With rev-vdW-DF2, we obtain for a (001) slab of cubic YP (space group Fm-3m) (film thickness 16.8 Å) a work function of 4.48 eV.
Measurements on the (111) surface of TiPt3 (Pm-3m) find a work function of 5.02 eV (single crystal, (111) face, ultraviolet photoelectron spectroscopy). With DFT-PBEsol, we obtain for a (111) slab of L12 TiPt3 (film thickness 11.3 Å) a work function of 5.32 eV.